First-principles data

1. Ca4Tl3Sn [P4/mmm, No. 123], partner: GaN(10-10): PBEsol work of adhesion to GaN(10−10) (PBEsol) 1.78 J m⁻², W_ad/W_coh with GaN(10−10) (PBEsol) 1.38, PBEsol-calculated interface energy on a GaN(10−10) substrate 0.64 J m⁻²
2. junction between Zn0.5625Hg0.4375Te and Zn0.125Cd0.875Se0.375Te0.625, coherently strained to (001)-oriented CdTe: HSE06+SOC conduction-band offset (Zn0.125Cd0.875Se0.375Te0.625 minus Zn0.5625Hg0.4375Te) 0.0558 eV, valence-band offset (Zn0.5625Hg0.4375Te minus Zn0.125Cd0.875Se0.375Te0.625) 0.401 eV, computed E_g(Zn0.5625Hg0.4375Te) 0.604 eV, computed E_g(Zn0.125Cd0.875Se0.375Te0.625) 1.06 eV
3. Cs(100)/HfMo2(100) stack, fit 2: r²SCAN+rVV10 work per unit area to separate the interface into two free surfaces 0.978 J m⁻², shortest interatomic distance across the interface 3.70 Å, contact potential difference Φ(Cs) − Φ(HfMo2) -1.69 eV
4. ScHfIrZn [F-43m]: r2SCAN total magnetic moment per atom 0.0 μ_B/atom
5. Fm-3m Pt(111) on P41212 TeO2(101): r²SCAN+rVV10 (remark: this method failed a lab check: work of separation) work per unit area to separate the interface into two free surfaces 0.971 J m⁻²
6. MgI2(0001)/WS2(0001) stack: r²SCAN+rVV10 work per unit area to separate the interface into two free surfaces 0.225 J m⁻², shortest interatomic distance across the interface 3.68 Å, interface dipole potential -0.100 eV
7. Fm-3m BaF2(110) on I41/amd HfSiO4(100): r²SCAN+rVV10 work per unit area to separate the interface into two free surfaces 1.00 J m⁻², shortest interatomic distance across the interface 2.07 Å, interface dipole potential -2.40 eV
8. Cr(110) on MgAl2O4(110): r²SCAN+rVV10 with HSE06 band edges (remark: this method failed a lab check: a barrier's change between two metals on one substrate) φ_Bn 3.06 eV, φ_Bp 4.21 eV
9. W9Re [R-3m]: r2SCAN volumetric mass density 19.36 g/cm^3, ΔE vs. competing phases 16 meV per atom, cohesive energy 7.91 eV/atom, N(E_F) 0.52 per eV per atom
10. TaC(100)/SnO2(100) stack: r²SCAN+rVV10 (remark: this method failed a lab check: work of separation) work per unit area to separate the interface into two free surfaces 1.86 J m⁻²
11. Be5Zn7P8 [P-4m2, No. 115]: r2SCAN volume per atom 16 Å³/atom
12. ThCr2Si2-type LaCo2Si2 [I4/mmm]: r2SCAN volume per atom 16 Å³/atom; vs experiment: volume 16.27 Å³/atom (diffraction)